Au<sub>3</sub>K<sub>3</sub>Br<sub>8</sub> [C2/c, monoclinic], substitutional Ca on the K site / the study of a defect (r2SCAN+rVV10, against HSE06's band edges, with one trapped carrier's self-interaction removed) / mid-gap defect formation energy in the most favourable chemical-potential limit: 1.11 eV
Sr7Ag7CuHg(AsO4)8 [P1] / r2SCANh / calculated VBM–CBM gap: 1.4 eV
AlBeNiCo [F-43m, cubic] / r2SCAN / ΔE<sub>f</sub>: -0.4 eV/atom
Ta<sub>9</sub>S<sub>5</sub> [P4/nmm, tetragonal] / r2SCAN / mass density: 12.03 g/cm3 / E<sub>compound</sub> − E<sub>competing</sub> phases: 93 meV per atom / cohesive energy per atom: 6.86 eV/atom / density of states at the Fermi energy: 0.51 per eV per atom
V2Mo2O11 [P1] / HSE06 / calculated minimum direct band gap: 2.67 eV / calculated SOC-corrected band gap: 2.67 eV
Sn<sub>2</sub>Hf<sub>8</sub>Sc<sub>2</sub>N<sub>9</sub> [R-3m, rhombohedral], (0001)-oriented surface / r2SCAN / work function φ: 5.0 eV
CuPdY<sub>3</sub> [R3, rhombohedral], (11-20)-oriented surface / r2SCAN / surface energy: 1.1 J/m²
tetrataenite (NiFe) / r2SCAN / mean atomic volume: 11 Å3/atom [measured: volume 11.49 Å³/atom (diffraction)]
PtMg<sub>16</sub>Ca<sub>7</sub>F<sub>48</sub> [Cm, monoclinic] / r2SCAN0 / calculated VBM–CBM gap: 5.1 eV
tellurium dioxide (TeO<sub>2</sub>) [Ia-3, cubic] / r2SCAN / mean atomic volume: 16 Å3/atom [measured: TeO2 (P41212): volume 14.66 Å³/atom (diffraction)]
Ni3In [P63/mmc], no spin / r2SCAN+rVV10 / mass density: 9.68 g/cm3 / cohesive energy per atom: 4.40 eV/atom / density of states at the Fermi energy: 1.509 per eV per atom
AlBe<sub>3</sub>N<sub>3</sub> [R3m, rhombohedral] / r2SCAN / ΔE<sub>f</sub>: -1.2 eV/atom
ZnMgSiO<sub>4</sub> [Pnma, orthorhombic] / HSE06 / calculated minimum direct band gap: 5.24 eV
schafarzikite-type zinc antimonite / r2SCAN / {001} Wulff area fraction: 0.0 %
Al<sub>3</sub>V<sub>2</sub>MgSc [P-6m2, hexagonal] / r2SCAN / mass density: 3.50 g/cm3 / cohesive energy per atom: 3.87 eV/atom / density of states at the Fermi energy: 0.609 per eV per atom
NbTa [Cmmm, orthorhombic], (113)-oriented surface / r2SCAN / surface energy: 2.7 J/m²
rubidium perchlorate (RbClO<sub>4</sub>) [Pnma, orthorhombic], (001)-oriented surface / DD-RSH-CAM, as a correction to r2SCAN+rVV10 / DD-RSH-CAM ionization potential: 10.91 eV / DD-RSH-CAM electron affinity: -0.68 eV
Zr<sub>4</sub>GaP<sub>2</sub>Te<sub>4</sub> [P2/m, monoclinic] / r2SCAN / net magnetization: 0.0 μ_B/atom
Sr4InAs3Te [Pbam] / r2SCAN+rVV10 / mass density: 4.74 g/cm3 / E<sub>compound</sub> − E<sub>competing</sub> phases: 55 meV per atom / cohesive energy per atom: 3.79 eV/atom
PbIn<sub>3</sub>AuLi [Cmcm, orthorhombic] / r2SCAN / ΔE<sub>f</sub>: -0.2 eV/atom
Ti<sub>8</sub>Zn<sub>7</sub>LiN<sub>16</sub> [P1, triclinic] / r2SCAN / mass density: 4.65 g/cm3 / E<sub>compound</sub> − E<sub>competing</sub> phases: 67 meV per atom / cohesive energy per atom: 4.96 eV/atom / density of states at the Fermi energy: 0.31 per eV per atom
TaBa<sub>2</sub>Cs<sub>3</sub>O<sub>6</sub> [C2/m, monoclinic] / r2SCAN+rVV10 / bulk modulus K: 69 GPa
SnAuCa<sub>4</sub>K<sub>2</sub>Sb<sub>2</sub> [I4/mmm, tetragonal] / a learned potential, on slabs that it relaxed and DFT didn't / Wulff-averaged surface energy from slabs optimized by a machine learning interatomic potential without DFT relaxation: 0.40 J/m² / Wulff area fraction of the main facet family from slabs relaxed with a machine-learning potential but not with DFT: 45 % / flatness of the equilibrium crystal shape from slabs relaxed with a machine-learning potential rather than DFT: 2.48 / equilibrium morphology elongation (slabs optimised with an ML potential, not with DFT): 1 / Wulff particle sphericity Ψ (surface slabs relaxed by a machine-learning force field, not DFT): 0.80
MoZr<sub>2</sub>Si<sub>2</sub> [P4/mbm, tetragonal] / r2SCAN / shear modulus of elasticity: 110 GPa / Young's modulus: 272 GPa
UO2Cl2 [Pnma] / HSE06 / calculated minimum direct band gap: 3.45 eV / calculated SOC-corrected band gap: 3.11 eV
MgCa<sub>3</sub>TeSe<sub>3</sub> [P4/mmm, tetragonal] / r2SCAN+rVV10 / mean atomic volume: 26 Å3/atom
Sn<sub>2</sub>HfMg<sub>2</sub>Se<sub>8</sub> [P2<sub>1</sub>2<sub>1</sub>2<sub>1</sub>, orthorhombic] / HSE06 / calculated VBM–CBM gap: 1.5 eV
Cu2Zn2Ge3I12 [P-1] / r2SCAN+rVV10 / mass density: 5.15 g/cm3 / E<sub>compound</sub> − E<sub>competing</sub> phases: 10 meV per atom / cohesive energy per atom: 2.56 eV/atom
Ca2Be2As2S [R-3m] / HSE06 / calculated VBM–CBM gap: 1.4 eV
rubidium tetrathiotungstate (Rb<sub>2</sub>WS<sub>4</sub>) [C2/m, monoclinic] / r2SCAN+rVV10 / mass density: 3.80 g/cm3 / E<sub>compound</sub> − E<sub>competing</sub> phases: 26 meV per atom / cohesive energy per atom: 4.34 eV/atom
Y<sub>5</sub>Se<sub>2</sub>S<sub>5</sub> [C2/m, monoclinic] / PBEsol / shear modulus of elasticity: 39 GPa / Young's modulus: 101 GPa
double perovskite TaGaCa<sub>2</sub>O<sub>6</sub> / r2SCAN / shear modulus of elasticity: 97 GPa / Young's modulus: 248 GPa